Crystal	Symmetry	experimental value	Method	Result
CuMg2GaSe4	#121	-	HSE06	theoretical minimum direct band gap 2.21 eV
BaCa2Si3O9	#2	-	HSE06	theoretical minimum direct band gap 6.51 eV; theoretical energy gap including spin-orbit interaction 6.51 eV
NaMgBO3	#12	-	r2SCAN	theoretical minimum direct band gap 4.58 eV
MgBeSi2As4	#82	-	r2SCANh	theoretical minimum direct band gap 1.91 eV; theoretical energy gap including spin-orbit interaction 1.82 eV; density 3.84 g/cc; formation energy ΔEcp relative to the most competing phases 48 meV/atom
MgCr2V2S8	#44	-	HSE06	theoretical minimum direct band gap 1.54 eV
GdMgGaO4	#62	-	HSE06	theoretical minimum direct band gap 5.33 eV; theoretical energy gap including spin-orbit interaction 5.32 eV
Ba3SrY8Cu4O20	#6	-	r2SCAN+U	theoretical minimum direct band gap 2.14 eV
α-germanium monosulfide	-	smallest direct gap 1.59 eV (single crystal, 295 K, photoreflectance)	HSE06	theoretical minimum direct band gap 1.76 eV